First-principles data

## Ba6Nb2O11 (space group P1), holes
r2SCAN+SOC results
remark: The holes are so heavy that they may hop rather than move in bands, which the calculation assumes
900 K Seebeck coefficient when doped to 1e+18 carriers per cubic centimeter: 798 μV/K
900 K Seebeck coefficient when doped to 1e+19 carriers per cubic centimeter: 599 μV/K
900 K Seebeck coefficient when doped to 1e+20 carriers per cubic centimeter: 401 μV/K
900 K Seebeck coefficient when doped to 1e+21 carriers per cubic centimeter: 199 μV/K

## nickel monoaluminide (110) (Pm-3m)/Ge$_4$As$_2$Te$_7$ (0001) (R-3m) Schottky contact
r2SCAN+rVV10 with HSE06 band edges results
remark: this method failed a lab check: a barrier's change between two metals on one substrate
electron barrier height: 0.04 eV

## CaY$_{12}$Co$_6$ (space group No. 204)
r2SCAN results
total magnon bandwidth W$_{mag}$: 373 meV

## ZnScInF$_6$ (space group No. 149)
r2SCAN results
width of the largest phonon bandgap: 11 cm^-1

## BaAg$_2$SiTe$_2$Se$_2$ (space group No. 5)
r2SCAN+rVV10 results
u$_{rms}$(Ag) along a at 298 K: 0.215 angstrom
rms displacement of Ag along the b axis at 298 K: 0.159 angstrom
rms displacement of Ag along c at 298 K: 0.213 angstrom
u$_{rms}$(Ba) along a at 298 K: 0.115 angstrom
rms displacement of Ba along the b axis at 298 K: 0.137 angstrom
rms displacement of Ba along c at 298 K: 0.130 angstrom

## CsPaIrO$_6$ (space group No. 74)
r2SCAN shifted to the HSE06 gap results
absorption coefficient at 589 nm from direct transitions: 35 per μm

## Zr$_6$MoAu (space group No. 139), 197Au nuclear gamma resonance (NGR) spectrum
r2SCAN results
nuclear quadrupole splitting of Au: 0.09 mm/s
EFG tensor eigenvalue V$_{zz}$ for Au: 0.87 ×10²¹ V/m²
Au-site field-gradient asymmetry parameter: 0.00

## Ge$_4$As$_2$Te$_7$ (0001) (R-3m)/SnSb$_2$Te$_4$ (0001) (R-3m)
r2SCAN+rVV10 with HSE06 band edges results
CBM of Ge$_4$As$_2$Te$_7$ relative to SnSb$_2$Te$_4$: 0.12 eV

## Mg$_2$PtAu$_4$ (space group No. 139)
r2SCAN results
EFG tensor eigenvalue V$_{zz}$ for Au: -27.5 ×10²¹ V/m²
Au-site field-gradient asymmetry parameter: 0.80
size of the Au NMR quadrupolar coupling C$_Q$: 364 MHz
highest pure quadrupole resonance frequency of gold: 201 MHz

## Rb$_3$Sb$_2$Br$_9$ (space group No. 164)
revTPSS results
a: 7.974 angstrom
lattice parameter c: 9.754 angstrom
observed: a = 7.939, c = 9.718 Å (diffraction)

## BaHfSi₃O₉ (space group P6̄c2, hexagonal), niobium at the hafnium position (NbHf)
r2SCAN with HSE06 band edges results
classical nonradiative hole-trapping barrier (defect charge 0 before capture): 2.14 eV

## Ti$_3$VGa$_2$ (space group No. 164)
r2SCAN+SOC results
magnetocrystalline anisotropy constant: -0.0048 MJ/m³
MCA energy: -0.0028 meV per magnetic atom

## copper trifluoride (space group No. 204), 300 K
r2SCAN results
four-phonon percentage of the total scattering rate of heat-carrying phonons: 8
percent of lattice heat conduction due to interband phonon tunneling: 7

## Fe$_2$Pd$_9$In (space group No. 123)
r2SCAN+SOC results
orbital moment per Fe atom (M ∥ c): 0.062 μB
μ$_{orb}$ of Fe (spins ∥ a): 0.062 μB

## AgInSeS (space group No. 9), $\mathrm{Mn_{In}}$, optimal growth conditions for forming the defect
r2SCAN+rVV10 with HSE06 band edges results
remark: further charges may be stable
formation energy in the -1 charge state with the Fermi level at the valence band maximum: 1.32 eV

## YCu$_3$(OH)$_6$Cl$_3$ (space group No. 164), 300 K
r2SCAN results
percent of lattice heat conduction due to interband phonon tunneling: 16